First-principles data

B1 scandium mononitride was studied in DFT-PBE, where its mean density of states in a window of roughly ±0.2 eV centred on EF equals 0.022 states/eV per atom.
Within WC, the Li-Ir compound LiIr (P6̄m2) is found to have a mean density of states in a window of roughly ±0.2 eV centred on EF of 0.636 states/eV per atom.
hcp lanthanum ((101̄0) in-plane biaxial strain of -1.5%) was studied in DFT-r2SCAN, where its mean density of states in a window of roughly ±0.2 eV centred on EF equals 1.719 states/eV per atom, its orientationally averaged unscreened plasma frequency equals 4.981 eV, its direction-averaged ρλ equals 9.458 10⁻¹⁶ Ω m², its energy relative to the unstrained structure equals 2.622 meV atom⁻¹ and its direction-averaged in-plane stress σip (positive for tension) equals -0.788 GPa.
Within DFT-PBEsol, TaNbCN (P3m1) (at the lattice parameters of TaMoCN) is found to have a mean density of states in a window of roughly ±0.2 eV centred on EF of 0.472 states/eV per atom, a mean magnitude of the group velocity on the Fermi surface of 4.406 10⁵ m/s, an orientationally averaged unscreened plasma frequency of 5.320 eV, a Drude ħω_p (ab-plane component) of 5.843 eV, a free-carrier plasma energy in the c direction of 4.077 eV and a direction-averaged ρλ of 8.938 10⁻¹⁶ Ω m².
NaCl-type lanthanum antimonide ((001) in-plane biaxial strain of -2%) was studied in DFT-r2SCAN (remark: doubtful), where its mean density of states in a window of roughly ±0.2 eV centred on EF equals 0.085 states/eV per atom.
Within DFT (LDA), zirconium platinum silicide (ZrPt₂Si₂) (I4/mmm) is found to have a mean density of states in a window of roughly ±0.2 eV centred on EF of 0.663 states/eV per atom.
Within DFT-r2SCAN, HfTaVC2 (R3m) is found to have a mean density of states in a window of roughly ±0.2 eV centred on EF of 0.351 states/eV per atom, an orientationally averaged unscreened plasma frequency of 2.529 eV, a Drude ħω_p (ab-plane component) of 2.422 eV, a free-carrier plasma energy in the c direction of 2.732 eV, a direction-averaged ρλ of 25.53 10⁻¹⁶ Ω m² and an in-plane ρλ product of 27.25 10⁻¹⁶ Ω m².
Within DFT-PBEsol, Heusler ScNi2Sn (Fm-3m) is found to have a mean density of states in a window of roughly ±0.2 eV centred on EF of 0.626 states/eV per atom, a mean magnitude of the group velocity on the Fermi surface of 3.761 10⁵ m/s, a modulus of rigidity (Hill average) of 57.69 GPa, a VRH Young's modulus of 152.7 GPa, a single-crystal elastic constant C11 of 190.4 GPa and a single-crystal elastic constant C12 of 120.7 GPa.
Within DFT-PBE, AlB2-type TaB2 (P6/mmm) (-1.2% uniaxial strain along [11-20]) is found to have a mean density of states in a window of roughly ±0.2 eV centred on EF of 0.350 states/eV per atom, a mean magnitude of the group velocity on the Fermi surface of 8.481 10⁵ m/s, an energy relative to the unstrained structure of 2.315 meV atom⁻¹ and a uniaxial stress σ (positive in tension) of -6.215 GPa.
titanium niobium nitride (TiNbN₂) (P6̄m2) was studied in DFT (LDA), where its mean density of states in a window of roughly ±0.2 eV centred on EF equals 0.593 states/eV per atom and its mean magnitude of the group velocity on the Fermi surface equals 2.488 10⁵ m/s.
the Zr-Pt compound ZrPt₃ (P6₃/mmc) (at the lattice parameters of ZrNi₃) was studied in DFT-PBE (remark: doubtful), where its mean density of states in a window of roughly ±0.2 eV centred on EF equals 0.096 states/eV per atom.
Within DFT-r2SCAN, vanadium niobium nitride (V₃NbN₄) (Pm3̄m) is found to have a mean density of states in a window of roughly ±0.2 eV centred on EF of 0.827 states/eV per atom.
rock-salt hafnium mononitride (uniaxial strain ∥ [001]: +1%) was studied in optB86b-vdW, where its mean density of states in a window of roughly ±0.2 eV centred on EF equals 0.308 states/eV per atom, its mean magnitude of the group velocity on the Fermi surface equals 10.70 10⁵ m/s, its orientationally averaged unscreened plasma frequency equals 9.175 eV, its Drude ħω_p (ab-plane component) equals 9.223 eV, its free-carrier plasma energy in the c direction equals 9.077 eV and its direction-averaged ρλ equals 6.569 10⁻¹⁶ Ω m². Experiment gives HfN (Fm-3m) a plasma energy of 8.01 eV (film, 295 K, Drude-Lorentz fit to published optical spectra), a plasma energy of 7.3 eV (film, 295 K, Drude-Lorentz fit to published optical spectra) and a plasma energy of 8.09 eV (film, 295 K, Drude-Lorentz fit to published optical spectra).
B2 CoAl (Pm-3m) (-0.5% biaxial strain in the (001) plane) was studied in DFT-PBEsol, where its mean density of states in a window of roughly ±0.2 eV centred on EF equals 0.399 states/eV per atom, its mean magnitude of the group velocity on the Fermi surface equals 2.958 10⁵ m/s, its orientationally averaged unscreened plasma frequency equals 4.056 eV, its Drude ħω_p (ab-plane component) equals 4.024 eV, its free-carrier plasma energy in the c direction equals 4.118 eV and its direction-averaged ρλ equals 17.04 10⁻¹⁶ Ω m².
delta-titanium dihydride was studied in DFT-PBE, where its mean density of states in a window of roughly ±0.2 eV centred on EF equals 0.582 states/eV per atom and its mean magnitude of the group velocity on the Fermi surface equals 1.901 10⁵ m/s.
alpha-Sn (Fd-3m) (-0.5% biaxial strain in the (001) plane) was studied in DFT-PBE, where its mean density of states in a window of roughly ±0.2 eV centred on EF equals 0.058 states/eV per atom, its energy relative to the unstrained structure equals 0.330 meV atom⁻¹ and its direction-averaged in-plane stress σip (positive for tension) equals -0.312 GPa.